First-principles data

Ni4CoAl5 (P4/mmm) / DFT (r2SCAN) / C33: 226.0 GPa / C44: 135.0 GPa / VRH Poisson's ratio: 0.300 / v_L (polycrystal): 6.914 km s⁻¹ / transverse sound velocity v_t of the polycrystalline aggregate: 3.697 km s⁻¹ / Debye temperature Θ_D from the average sound velocity: 542.5 K
ZrCo2 (Fd-3m) / OFR2 / N(E) within ~0.2 eV of E_F: 1.232 states/eV per atom
Au5NiBi (P4/mmm) / PET-OMat-S (machine-learned potential) / atomic volume: 19.8 Å³ per atom
C6H12N2PdS4 (P-1) / rVV10 (remark: doubtful) / CBM effective mass: 5.28 m0
IrCo4NiGa2 (R-3m) / DFT (PBEsol) / N(E) within ~0.2 eV of E_F: 1.097 states/eV per atom / near-E_F spin polarization: -58.18 % / largest atomic spin magnetic moment: 1.313 μ_B
VPt3 (P63/mmc) / DFT (PBEsol) (remark: doubtful: two programs disagree under PBEsol) / N(E) within ~0.2 eV of E_F: 1.222 states/eV per atom / largest atomic spin magnetic moment: 0.081 μ_B; vs measured: VPt3 (phase not stated): ordered moment 1 μB (for V, 1.7 K, atomically ordered)
CuAg7 (Fm-3m) / EAM (force field) / G_H: 30.20 GPa / Hill-averaged Young's modulus: 82.73 GPa / C11: 126.8 GPa / C12: 95.17 GPa / C44: 46.54 GPa / VRH Poisson's ratio: 0.370
InGa3Al4As8 (C2) / hybrid DFT (HSE06) / atomic volume: 23.5 Å³ per atom
CSi4 (I-4m2) / GFN1-xTB (tight binding) / atomic volume: 17.1 Å³ per atom
MnFe3Co3Pt (Pmm2), (010) plane strained biaxially by +2.4% / DFT (PBEsol) / computed E_g: 0.00 eV
Ba4Zr3TiO12 (P4/mmm), under 2 GPa / DFT (r2SCAN) / volumetric strain: -1.159 %
moganite (silicon dioxide) (C2/c), +3% [100] uniaxial strain / hybrid DFT (HSE06) / computed E_g: 7.66 eV; vs measured: unstrained SiO2 (phase not stated): band gap 8.6 eV (bulk)
Au2HgSiSSe3 (Cm) / MACE-MPA-0 (machine-learned potential) (remark: without LO-TO splitting) / highest optical phonon frequency at Γ: 440 cm-1
Mg2ZnAl2 (P2/m) / HSEsol+SOC (remark: doubtful) / N(E) within ~0.2 eV of E_F: 0.298 states/eV per atom
TaAu6Sb (P4/mmm) / DFT (PBEsol) (remark: without LO-TO splitting) / highest optical phonon frequency at Γ: 141 cm-1
TaCo4Cu (F-43m), (001) plane strained biaxially by +3% / PBEsol+DMFT / computed E_g: 0.00 eV
Fe3NiSi4 (R3), at 5 GPa / GAM / N(E) within ~0.2 eV of E_F: 0.533 states/eV per atom / near-E_F spin polarization: -67.09 % / largest atomic spin magnetic moment: 0.802 μ_B
TaNb9 (P4/mmm), +2% equibiaxial strain in (001), other strain components zero / DFT (r2SCAN) (remark: doubtful: the k-mesh, or the interpolation on it, may be too coarse) / N(E) within ~0.2 eV of E_F: 1.588 states/eV per atom
ZrCo6Ge6 (P6/mmm) / DFT (r2SCAN) / formation energy per atom: -0.20 eV per atom
C14H24Ge2 (C2/m) / HSE06+D3 / ρ: 1.394 g cm⁻³ / ⟨d_NN⟩: 1.135 angstrom / unit-cell parameter a: 14.10 angstrom / b: 10.62 angstrom / c-axis lattice parameter: 5.619 angstrom / conventional-cell β: 107.2 °
δ-gallium(II) selenide (P63mc) / evGW0@r2SCAN / computed E_g: 2.12 eV; vs measured: GaSe (P63mc): band gap 3.5 eV (film, 1 layer, 77 K, scanning tunnelling spectroscopy)
Mo3SiC (Cmcm), keeping the Ta3SiC lattice / rVV10 / computed E_g: 0.00 eV
SrZn6 (P4/mmm) / AM05 / N(E) within ~0.2 eV of E_F: 0.503 states/eV per atom
TlNbOBr4 (C2) / rev-vdW-DF2 / direction-averaged hole mass m_h (harmonic mean): 0.574 m0
Nb2Co8NiGa (P3m1) / MACE-MPA-0 (machine-learned potential) / formation energy per atom: -0.08 eV per atom
SrLaAu4Sn4 (P4mm) / TM (remark: doubtful: the k-mesh, or the interpolation on it, may be too coarse) / N(E) within ~0.2 eV of E_F: 0.380 states/eV per atom
InAlPBi (P3m1) / WC / atomic volume: 28.4 Å³ per atom
Zr3Co2Cu (P4/mmm) / EAM (force field) / C44: 74.09 GPa / VRH Poisson's ratio: 0.346 / v_L (polycrystal): 4.850 km s⁻¹ / transverse sound velocity v_t of the polycrystalline aggregate: 2.355 km s⁻¹ / Debye temperature Θ_D from the average sound velocity: 311.8 K
Ga3TeSe2 (C2/m) / HSE06+D3 / computed E_g (direct): 2.019 eV
TiCrIr6 (P4/mmm) / SevenNet-l3i5 (machine-learned potential) / C44: 187.8 GPa / VRH Poisson's ratio: 0.302 / v_L (polycrystal): 5.321 km s⁻¹ / transverse sound velocity v_t of the polycrystalline aggregate: 2.833 km s⁻¹ / Debye temperature Θ_D from the average sound velocity: 388.7 K
C4H20Cl6Ir2O6 (P-1), -3% [100] uniaxial strain / rVV10 / atomic volume: 10.9 Å³ per atom
L12 Ni3Ge / SevenNet-l3i5 (machine-learned potential) / atomic volume: 11.3 Å³ per atom